Calculated properties

* rhombohedral ordered Sn$_{0.75}$Si$_{0.25}$O$_2$ in R$\bar{3}$: HSE06@PBE calculated widest gap near the Fermi level 2.989 eV, calculated gap between filled and empty levels 2.989 eV
* Bi2 S1 Se1 Te1 in R3m, freestanding sheet, 1 monolayer: PBE+D3 (remark: doubtful) ionization potential 5.9 eV
* MgZnSiO4 in Imma: DFT (PBEsol) calculated band gap 3.1 eV
* tetragonal Nb$_3$NiZn in I4mm: PET-OMat-S (machine-learned potential) formation energy -0.1 eV per atom
* SnSiO4 in Pc, neutral O vacancy (site 2 of 4), 24-atom cell, from the pure elements: DFT (PBEsol) formation energy 4.9 eV
* cubic In in I$\bar{4}$3m, Mg$_{In}$ center (site 1 of 4), 1 out of 29: DFT (PBE) (remark: doubtful) density of states within about 0.4 eV of the Fermi level 0.452 states/eV per atom
* monoclinic Li$_2$Ga$_2$SO$_3$ in Pc: DFT (PBEsol) density 3.850 g/cm³, mean distance to the nearest neighbour 1.942 Å, lattice constant a 5.382 Å, lattice constant b 5.508 Å, lattice constant c 8.563 Å, β of the conventional cell 127.5 °
* hexagonal ordered InSe$_{0.5}$S$_{0.5}$ in P6$_3$mc, 2D sheet, 1 layer thick: HSE06@PBE calculated band gap 2.5 eV
* tetragonal KRbSeBr$_6$ in I$\bar{4}$m2: r2SCAN+rVV10 calculated band gap 1.8 eV
* SnGe5 in P3m1, neutral Sn vacancy, 24-atom cell: LAK density of states within about 0.4 eV of the Fermi level 0.203 states/eV per atom
* rhombohedral ordered In$_{0.4}$Ga$_{0.2}$Al$_{0.4}$As in R3m, (11$\bar{2}$0) facet, t$_{film}$ = 4.1 Å: PBEsol+D3(BJ) (remark: doubtful: it includes the strain energy of another functional's geometry) surface energy 0.8 J/m²
* LiAg, (110)-oriented film, ~13 Å thick, outermost Li replaced by Ti: r2SCAN meta-GGA (remark: doubtful) work function 4.4 eV
* trigonal Si$_3$GeSn$_2$ in P3m1, (11$\bar{2}$0) facet, hydrogen-terminated film, 6.1 Å thick: r2SCAN meta-GGA surface energy relative to the bulk and H2 molecules 0.046 J/m²
* orthorhombic MgZn$_2$O$_3$ in Imm2, Al$_{Zn}$ center, 1 out of 10: DFT (PBE) substitution energy -2.7 eV
* wurtzite BP, (11$\bar{2}$0) facet, t$_{film}$ = 7.9 Å: DFT-LDA mean distance to the nearest neighbour 1.891 Å, distance between the film's outermost nuclei 6.443 Å, shortest distance between two atoms 1.844 Å
* CdTe, (110) facet, t$_{film}$ = 9.3 Å: DFT (PBE) ionization potential 5.3 eV [observed: ionisation energy = 5.78 eV ((110) face)]